Calculated properties

ZnGeSi2O7 (C2, No. 5) was studied in rigid-ion Morse (force field), where its mean atomic volume equals 10.4 A^3/atom.
Within DFT-PBE, Cr3Si-type Mo3Si is found to have a mean atomic volume of 14.8 A^3/atom. Experiment gives Mo3Si (Pm-3n) a volume of 14.64 Å³/atom (diffraction).
HfO2 (P42/nmc) (at 6 GPa) was studied in DFT (LDA), where its mean atomic volume equals 10.3 A^3/atom. Experimentally, HfO2 (P21/c) at ambient pressure has a volume of 11.53 Å³/atom (diffraction).
Within PET-OMat-S (machine-learned potential), LiCu4PBi2 (P4/mmm) is found to have a mean atomic volume of 21.8 A^3/atom.
Within AM05, anti-CdCl2-type Cs2O (R-3m, No. 166) (+1% equibiaxial strain in (0001)) is found to have a mean atomic volume of 36.3 A^3/atom. Experimentally, unstrained Cs2O (R-3m) has a volume of 33.10 Å³/atom (diffraction).
Within DFT-PBEsol, PtIrGeSi (P21/m, No. 11) (-3% [010] uniaxial strain) is found to have a mean atomic volume of 15.0 A^3/atom.
Within GFN1-xTB (tight binding), AlB5As6 (Amm2, No. 38) (0.5 GPa) is found to have a mean atomic volume of 17.1 A^3/atom.
In3P2Sb (I-4m2, No. 119) was studied in DFT-PBEsol, where its mean atomic volume equals 28.2 A^3/atom.
Within PET-OMat-S (machine-learned potential), YGaLuN3 (Imm2, No. 44) (9 GPa) is found to have a mean atomic volume of 12.2 A^3/atom.
CuPt-ordered Ga2AsSb (R3m) (-0.5% uniaxial strain along [0001]) was studied in PET-MAD-S 1.6 (machine-learned potential), where its mean atomic volume equals 25.8 A^3/atom.
ordered Sn0.1Si0.4Ge0.5 (R3m, No. 160) (+0.8% [0001] uniaxial strain) was studied in PET-OMAD-S (machine-learned potential), where its mean atomic volume equals 22.7 A^3/atom.
NiCuAl5 (R3m) was studied in EAM (force field), where its mean atomic volume equals 15.3 A^3/atom.
NiPdGeSi (Pmc21, No. 26) was studied in DFT-PBE, where its mean atomic volume equals 14.4 A^3/atom.
Within MACE-MPA-0 (machine-learned potential), rock-salt ScSb (Fm-3m) is found to have a mean atomic volume of 25.6 A^3/atom. Measurements on it find a volume of 25.14 Å³/atom (diffraction).
Within DFT-PBE, Zn2EuGe2 (I4/mmm, No. 139) (0.5 GPa) is found to have a mean atomic volume of 19.9 A^3/atom.
MoCrN2 (P-3m1, No. 164) (+2.25% [1-100] uniaxial strain) was studied in PET-OMat-S (machine-learned potential), where its mean atomic volume equals 9.4 A^3/atom.
Within DFT-PBE, Mg4OSe3 (R3m, No. 160) is found to have a mean atomic volume of 23.0 A^3/atom.
Within MACE-MPA-0 (machine-learned potential), RuOS (Cmmm, No. 65) (remark: doubtful: it relaxed to a cell whose proportions differ from the given one's by over 8%) is found to have a mean atomic volume of 13.9 A^3/atom.
Within Stillinger-Weber (force field), Zn5CdS6 (P3m1, No. 156) (+2% equibiaxial strain in (0001)) is found to have a mean atomic volume of 21.0 A^3/atom.
Ti8C5 (R-3m, No. 166) (+1.5% [0001] uniaxial strain) was studied in DFT-PBE, where its mean atomic volume equals 12.6 A^3/atom.
Within PET-OMat-S (machine-learned potential), MgSn2Cd2S5 (Imm2) (+0.8% biaxial strain in the (010) plane) is found to have a mean atomic volume of 22.2 A^3/atom.
Within rVV10, MoSnS4 (P-6m2, No. 187) is found to have a mean atomic volume of 20.7 A^3/atom.
Within DFT-PBEsol, half-Heusler MnIrSb (F-43m, No. 216) (+2.4% [001] uniaxial strain) is found to have a mean atomic volume of 18.4 A^3/atom.
Within PET-OMat-S (machine-learned potential), MgCaLi4Si2 (R3m, No. 160) (+1% equibiaxial strain in (0001)) is found to have a mean atomic volume of 19.1 A^3/atom.